Simulation summary

## monoclinic La4SnPbO10 (P2/m, #10)
PBEsol results
conduction-band effective mass: 0.39 m_0

## rhombohedral PdPbBr6 (R-3m, #166)
BEEF-vdW results
remark: doubtful: the gap is so narrow that the bands may be inverted
conduction-band effective mass: 0.22 m_0

## orthorhombic CrSi (chromium monosilicide) (P2_12_12_1, #19)
TM results
density of electronic states g(E) within roughly 0.2 eV on either side of the Fermi level: 1.031 states/eV per atom

## C26H12Br4FeO2S12 (C2/c), +1% biaxial strain in the (001) plane
r2SCAN+D3(BJ) results
net spin moment: 0.09 μ_B/atom

## C2H3N5O2 (P212121)
TASK results
remark: doubtful
conduction-band effective mass: 7.73 m_0

## Pd2PtHg2O8 (C2/m)
MACE-MPA-0 (machine-learned potential) results
enthalpy of formation: -0.52 eV per atom

## trigonal Ta3Mn8Cd (P3m1, #156)
MACE-MPA-0 (machine-learned potential) results
elastic stiffness coefficient c44: 60.30 GPa
polycrystalline Poisson's ratio ν (Hill average): 0.349
polycrystalline longitudinal sound velocity: 4.984 km s⁻¹
isotropic aggregate VS: 2.399 km s⁻¹
Debye temperature derived from elastic moduli: 339.3 K

## triclinic SrSbS4 (P-1, #2)
HSE06 results
conduction-band effective mass: 0.45 m_0

## C18H10Cl2O2S2 (P-1), at 1 GPa
LDA results
calculated lowest direct bandgap: 1.213 eV
experimental value: C18H10Cl2O2S2 (P-1) at ambient pressure: optical gap 2.08 eV (295 K, optical spectroscopy)

## cubic InCr4NiSe8 (F-43m, #216)
PET-OMat-S (machine-learned potential) results
polycrystalline longitudinal sound velocity: 4.201 km s⁻¹
isotropic aggregate VS: 2.087 km s⁻¹
Debye temperature derived from elastic moduli: 250.9 K

## BaSb3 (P21/c)
r2SCAN results
unit cell dimension a: 7.151 Å
b-axis length: 8.312 Å
c-axis lattice parameter: 10.36 Å
density: 5.583 g cm⁻³
mean distance to the closest neighbouring atom: 3.030 Å
conventional-cell β: 103.9 °

## rhombohedral Ga3N2As (R32, #155)
rVV10 results
reciprocal of the direction-averaged inverse hole effective mass: 1.849 m_0